First-principles data

In experiments on unstrained NiGa2S4 (P-3m1), the band gap is 1.6 eV (0 K, indirect absorption edge against temperature). Calculations on NiGa2S4 (C2/m) (-4.5% (001) biaxial strain) with r2SCAN+D3(BJ) yield a calculated band gap of 0.7 eV.
With r2SCAN, we obtain for Pt2Al3 (P-3m1) (-2% uniaxial strain along [11-20]) a calculated band gap of 0.0 eV.
In the lab, unstrained CuSiO3 (dehydrated dioptase, R-3) shows a band gap of 3.52 eV (powder, 300 K, UV-VIS reflectance). With PBE0, we obtain for CuSiO3 (Pmma) ((001) in-plane biaxial strain of -2.4%, no out-of-plane cell relaxation) (remark: not the ground state) a calculated band gap of 4.5 eV.
With HSE06, we obtain for SrBiSbB2O7 (R3) a calculated band gap of 3.6 eV.
Calculations on Zr4InSiC2 (P-6m2) with PBEsol yield a calculated band gap of 0.0 eV.
With PBEsol, we obtain for TaAgGa2 (P4/mmm) (on the lattice of TaCuGa2) a calculated band gap of 0.0 eV.
As measured, unstrained TiSi (Pnma) has a band gap of 0 eV (metallic, no gap). With HSE06, we obtain for FeB-type TiSi (shear strain of +1.5% between the [010] and [001] directions) a calculated band gap of 0.0 eV.
With PBEsol+DMFT, we obtain for SrCuTeO6 (P-31c) (+0.8% (0001) biaxial strain) a calculated band gap of 0.0 eV.
Calculations on Rb3MnO4 (I-42m) with DD-r2SCANH yield a calculated band gap of 5.7 eV.
Calculations on CaLaInSn (Amm2) with AM05 yield a calculated band gap of 0.0 eV.
Calculations on Mo3GaC2 (P6_3/mmc) (in the Cr3GaC2 lattice) with r2SCAN yield a calculated band gap of 0.0 eV.
With LC-ωPBE, we obtain for Zn2Ti2SnO8 (C2/m) a calculated band gap of 9.6 eV.
Experimentally, CdAl2Se4 (I-4) has a band gap of 3.08 eV (13 K, optical energy gap). With PBEsol, we obtain for defect chalcopyrite CdAl2Se4 (I-4) a calculated band gap of 2.0 eV.
With r2SCAN, we obtain for Ag2CuSbTe4 (I-42m) a calculated band gap of 0.0 eV.
With r2SCAN, we obtain for ordered OsSbTe0.5S0.5 (P-1) a calculated band gap of 0.8 eV.
With DSH, we obtain for ordered Sn1.5GeSi0.5N4 (R3m) (under uniaxial strain of +1% in the [1-100] direction) a calculated band gap of 2.2 eV.
Calculations on Zr2Ti2Fe2As3 (Amm2) with HLE17 yield a calculated band gap of 0.0 eV.
With rev-vdW-DF2, we obtain for AgSe2O5 (C2/c) a calculated band gap of 0.0 eV.
Calculations on TaV3Ir2Co4 (Cmmm) with PBEsol yield a calculated band gap of 0.0 eV.
With PBE0, we obtain for KTaI6 (C2/m) a calculated band gap of 2.5 eV.
Calculations on Mn3FeSn2F12 (C2) with PBE0 yield a calculated band gap of 4.2 eV.
With TPSS, we obtain for HfOS (P2_13) (under uniaxial strain of +3% in the [001] direction) a calculated band gap of 2.9 eV.
With HSE06, we obtain for SnC (P-4m2) a calculated band gap of 0.0 eV.
Calculations on LiYbAg2Sb2 (P-3m1) (-3% (0001) biaxial strain) with HSE06 yield a calculated band gap of 0.0 eV.